Simulation summary

rutile TiO2 (space group P42/mnm)
functional: DFT-LDA
B0: 246 GPa
expt.: bulk modulus 217.1 GPa (rutile)

monoclinic CaSi2O5
functional: AM05, Reuss's bound, as under hydrostatic pressure
B0: 159 GPa
expt.: bulk modulus 178.2 GPa (single crystal, single-crystal X-ray diffraction to 5.9 GPa)

YNi2B2C (space group I4/mmm)
functional: BLYP
B0: 164 GPa
expt.: bulk modulus 180 GPa (body-centred tetragonal borocarbide, single crystal, resonant ultrasound spectroscopy)

hexagonal ReB2 (space group P63/mmc)
functional: HSE06 hybrid DFT
B0: 370 GPa
expt.: bulk modulus 360 GPa (hexagonal ReB2, synchrotron powder XRD in diamond anvil cell)

baddeleyite (ZrO2)
functional: optB88-vdW
B0: 172 GPa
expt.: bulk modulus 159 GPa (powder, 298 K, synchrotron X-ray diffraction under hydrostatic pressure)

LaNiO2 (space group P4/mmm)
functional: PBEsol, Reuss's bound at 300 K, on the crystal relaxed again in that
B0: 154 GPa

rock-salt RbF (space group Fm-3m)
functional: r2SCAN+D4
B0: 31 GPa
expt.: bulk modulus 26.2 GPa (rocksalt, 293 K)

ZnCr2O4 (space group Fd-3m)
functional: HSE06+D3
B0: 209 GPa
expt.: bulk modulus 183.1 GPa (spinel)

schreibersite (Fe3P)
functional: DFT (PBE)
B0: 184 GPa
expt.: bulk modulus 159 GPa (tetragonal schreibersite, powder, 300 K, synchrotron X-ray diffraction in diamond anvil cell)

antifluorite Mg2Sn (space group Fm-3m)
functional: r2SCAN meta-GGA
B0: 46 GPa
expt.: bulk modulus 41 GPa

cubic LiI
functional: vdW-DF-cx
B0: 23 GPa
expt.: bulk modulus 19.16 GPa (rock salt, single crystal, 295 K, adiabatic, ultrasonic pulse)

BaYb2CuO5 (space group Pnma)
functional: DFT (PBEsol)
B0: 124 GPa
expt.: bulk modulus 170 GPa

rock-salt CsH
functional: PBEsol, Reuss's bound at 300 K, on the crystal relaxed again in that
B0: 8 GPa
expt.: bulk modulus 8 GPa (powder, high-pressure X-ray diffraction)

B1 TiC
functional: RPBE
B0: 239 GPa
expt.: bulk modulus 247 GPa (initial value from lattice parameter compression, shock-based marker pressure scale, high-pressure X-ray diffraction)

orthorhombic Bi2S3
functional: revTPSS, Reuss's bound, as under hydrostatic pressure
B0: 31 GPa
expt.: bulk modulus 38.9 GPa (powder, pressure-volume equation of state)

γ-TiAl (space group P4/mmm)
functional: PBE+D3
B0: 124 GPa
expt.: TiAl (γ, P4/mmm): bulk modulus 111 GPa